First-principles data

Measurements on AuSn2 (Pbca) find a Young's modulus of 103 GPa (nanoindentation). Measurements on AuSn2 (ε, orthorhombic, Pbca) find a density of 10.07 g/cm³. DFT (r2SCAN) gives orthorhombic AuSn<sub>2</sub> in Pnnm an elastic shear modulus of 17.7 GPa, an elastic modulus (E) of 48.9 GPa, a Poisson's coefficient ν of 0.38, a crystal density of 9.50 g/cm^3, a B of 66.2 GPa and a universal anisotropy factor A<sub>U</sub> of 8.3.